First-principles data

AgRuTa2 (I4/mmm, no. 139) was studied in DFT-PBE, where its average DOS within approximately ±0.2 eV of the Fermi level equals 0.714 states/eV per atom and its average Fermi velocity equals 4.967 10⁵ m/s.

Within DFT-PBEsol, beta-BMo is found to have an intrinsic resistivity at 300 K of 12.6 μΩ·cm. Measurements on it find a resistivity of 25 μΩ cm (β, rhombic).

NaCl-type INa was studied in DFT-PBEsol, where its harmonic average of the effective mass of holes over crystal directions equals 0.730 m0, its arithmetic mean of the Voigt and Reuss shear moduli equals 9.38 GPa, its Hill-averaged Young's modulus equals 23.88 GPa, its elastic constant C11 equals 37.33 GPa and its elastic constant C12 equals 7.69 GPa. In experiments on it, the shear modulus is 8.4 GPa, the Young's modulus is 21.85 GPa (NaCl structure, polycrystal, 298 K, Voigt-Reuss-Hill average of single-crystal constants, from single-crystal elastic constants), the C11 is 30.3 GPa (295 K) and the C12 is 8.8 GPa (295 K).

Within PBEsol+D3(BJ), BaMg2Sb2 (P-3m1, no. 164) is found to have a calculated direct gap Eg,dir of 1.530 eV.

tetragonal GeO2 was studied in GW (G0W0@PBE), where its calculated band-gap energy equals 3.63 eV. In experiments on GeO2 (P42/mnm), the band gap is 4.68 eV (rutile, 10 K, optical absorption).

NbP (I41md, no. 109) (P = 12 GPa) was studied in DFT-PBEsol, where its unit-cell parameter a equals 3.274 angstrom, its c equals 10.99 angstrom, its theoretical density equals 6.986 g cm⁻³, its mean nearest-neighbor separation equals 2.473 angstrom, its minimum distance from P to its nearest neighbors equals 2.473 angstrom and its longest P bond length in the first coordination shell equals 2.481 angstrom. Measurements on NbP (I41md) at ambient pressure find a = 3.331, c = 11.365 Å. Measurements on NbP (β, I41md) at ambient pressure find a density of 6.54 g/cm³ (X-ray).

Within DFT-PBEsol, HfSiC2 (P3m1) is found to have an incompressibility of 173 GPa.

Within DFT-PBE, L12 AlZr3 is found to have an atomic volume of 21.0 Å³/atom. As measured, it has a volume of 21.18 Å³/atom (diffraction).

Within DFT-PBEsol, CdS4Zn3 (P-43m, no. 215) is found to have a transverse elastic wave velocity in the polycrystal of 2.532 km s⁻¹ and a ΘD (elastic) of 309.1 K.

Within DFT-PBEsol, In4NP3 (P-43m, no. 215) (remark: doubtful) is found to have an average DOS within approximately ±0.4 eV of the Fermi level of 0.062 states/eV per atom.

L10 AlTi (1/1 SL) was studied in DFT-PBE, where its ρλ along the c-axis equals 10.34 10⁻¹⁶ Ω m².

Within PET-MAD-S 1.6 (machine-learned potential), YScGaN3 (P3m1) (remark: without LO-TO splitting) is found to have a highest optical phonon frequency at Γ of 665 cm-1.

MgO3Zn2 (I-4m2, no. 119) (+3% [001] uniaxial strain) was studied in DFT-PBEsol, where its polycrystalline longitudinal elastic wave velocity vl equals 6.316 km s⁻¹, its transverse elastic wave velocity in the polycrystal equals 2.936 km s⁻¹ and its ΘD (elastic) equals 431.6 K.

Within DFT-PBE, Al4Sb3P (P-43m) is found to have an atomic volume of 27.5 Å³/atom.

Within PET-OMAD-S (machine-learned potential), GeSi (P-6m2, no. 187) (remark: without LO-TO splitting) is found to have a highest optical phonon frequency at Γ of 447 cm-1. In experiments on Si0.5Ge0.5 (diamond-type random alloy, Fd-3m), the highest zone-centre phonon is 490 cm⁻¹ (film, 300 K, Raman scattering).

CoW2 (Fm-3m, no. 225) was studied in PET-OMat-S (machine-learned potential), where its softest optical mode frequency at q = 0 (negative if unstable) equals 134.1 cm-1.